| formula | symmetry | functional | remark | result | experimental value |
|---|---|---|---|---|---|
| ReNbTaB | Amm2, #38 | r2SCAN | - | volume 13.8 Å³ per atom | - |
| CuAgRb₂Br₆ | I4/mmm, #139 | r2SCAN+rVV10 | - | volume 28.5 Å³ per atom | - |
| orthorhombic CrBiO₃ | - | a study of an altermagnet's splitting in HSE06 (with r2SCAN+U's k-mesh correction) | from a coarse k-mesh | mean altermagnetic splitting in HSE06 0.046 eV | - |
| Co₄YB₄ | P4₂/nmc, #137 | r2SCAN | - | density 7.06 g/cm³; states at Fermi level 0.292 per eV per atom | - |
| Be₂Ru₃La | P6/mmm, #191 | r2SCAN | - | formation energy -0.16 eV per atom | - |
| CuHgSbTeSe2 | Cmc21 | r2SCAN+rVV10 | - | volume 26.9 Å³ per atom | - |
| Cr₂MoSi₆ | I4/mmm, #139 | r2SCAN | - | volume 12.2 Å³ per atom | - |
| Cs₂SeBr₆ | P-3m1, #164 | r2SCAN+rVV10 | - | formation energy -1.07 eV per atom | - |
| ordered Cs₀.₅K₀.₅O | Pmn2₁, #31 | r2SCAN | - | formation energy -1.15 eV per atom | - |
| Ruddlesden–Popper PbCs₂I₂Cl₂ | - | r2SCAN with spin-orbit coupling | - | spin splitting at the valence edge in r2SCAN 0.000 meV; Rashba coefficient of the valence edge in r2SCAN 0.00 eV Å; spin splitting at the conduction edge in r2SCAN 0.000 meV; Rashba coefficient of the conduction edge in r2SCAN 0.00 eV Å; valley splitting of the valence edge in r2SCAN 0.000 meV | - |
| β-MnS | F-43m, #216 | r2SCAN | - | theoretical band gap 2.08 eV | - |
| Co₆YbGe₆ | P6/mmm, #191 | PBEsol | - | PBEsol gap of the bands other than f, at the valence in the Hubbard-I limit 0.0 eV | - |
| SnCu₄S₅ | I-4, #82 | r2SCAN | - | formation energy -0.41 eV per atom | - |
| ErPtSb | F-43m | r2SCAN | 4f moments left out | magnetic moment 0.00 μB per atom | - |
| Mn6Pt9Ga4 | C2/m | r2SCAN | - | formation energy -0.69 eV per atom | - |
| VLiSiO₅ | P2₁/m, #11 | r2SCAN | - | magnetic moment 0.00 μB per atom | - |
| Pd₂GdLiS₄ | P4₂/mmc, #131 | r2SCAN | - | theoretical least direct gap 0.71 eV | - |
| Sn₃CaI₈ | R-3m, #166 | r2SCAN+rVV10 | - | volume 40.6 Å³ per atom | - |
| LaNi4Zn | P-6m2 | r2SCAN | - | volume 14.5 Å³ per atom | - |
| Cr₃Li₅O₈ | F222, #22 | r2SCAN+U | - | volume 8.4 Å³ per atom | - |
| Th₃O₄NH | I-4m2, #119 | r2SCAN | - | magnetic moment 0.00 μB per atom | - |
| AlSeCl7 | P3 | r2SCAN+rVV10 | - | formation energy -1.07 eV per atom | - |
| GaBeLu | P6₃/mmc, #194 | r2SCAN | - | bulk modulus 90 GPa | - |
| BaCdSb2 | Imm2 | r2SCAN+rVV10 | - | formation energy -0.78 eV per atom | - |
| TaKTeO₆ | Imma, #74 | r2SCANh | - | theoretical band gap 4.11 eV | - |
| ZnCo2S4 | C2/m | r2SCAN | - | theoretical least direct gap 0.57 eV | - |
| CuKF₄ | Cmcm, #63 | HSE06 | - | volume 14.7 Å³ per atom | - |
| cubic PtK₂I₆ | - | r2SCAN+rVV10 | - | shear modulus 7.2 GPa; Young's modulus 19 GPa | - |
| SnCaSiO₅ | P-1, #2 | r2SCAN | - | volume 12.2 Å³ per atom | SnCaSiO5 (C2/c): volume 12.16 Å³/atom (diffraction) |
| Mg₄P₂Te | I-4m2, #119 | HSE06 | - | formation energy -0.78 eV per atom | - |
| ScDyNa₂Se₄ | R-3m, #166 | r2SCAN+rVV10 | - | formation energy -1.91 eV per atom | - |
| CrSeCl | R3m, #160 | r2SCAN | - | largest atomic moment 2.97 μB; magnetisation 0.00 T; lead of parallel spins over the best other order -2 meV per magnetic atom | - |